We ran WC on Ca3SbCl3 (space group #221) and found that its CBM effective mass is 0.41 m_0.
We ran PBEsol on BePbPAs (space group #24) (on the lattice of BeSnPAs) and found that its near-Fermi-level density of states (DOS, window half-width ≈ 0.2 eV) is 0.055 states/eV per atom.
When Hf2V2C3N (space group #47) (on the lattice of Hf2Ta2C3N) is calculated with r2SCAN, the near-Fermi-level density of states (DOS, window half-width ≈ 0.2 eV) is 0.405 states/eV per atom.
We ran PET-OMAD-S (machine-learned potential) on ZnPb3Sn2Te6 (space group C2/m) and found that its K0 is 43 GPa.
We ran PBEsol on ordered Mg0.5Cd0.5S0.5Se0.5 (space group #156) (at 2 GPa) and found that its mean atomic volume is 24.5 Å3/atom.
When VS2 (space group #136) is calculated with HSE06 (remark: without LO-TO splitting), the ω_max(Γ) is 439 cm^-1. Measurements on VS2 (P-3m1) find a highest zone-centre phonon of 390 cm⁻¹ (powder, 5 K, far-infrared absorption in a CsI pellet).
When AgTaO3 (space group #12) (-1.6% biaxial strain in the (010) plane) is calculated with PET-OMAD-S (machine-learned potential), the elastic strain energy is 4.086 meV atom⁻¹ and the avg. in-plane stress (+ = tension) is -2.871 GPa.
We ran RS-DDH on vacancy-ordered double perovskite Rb2ZrCl6 (space group Fm-3m) and found that its calculated direct band gap is 6.535 eV.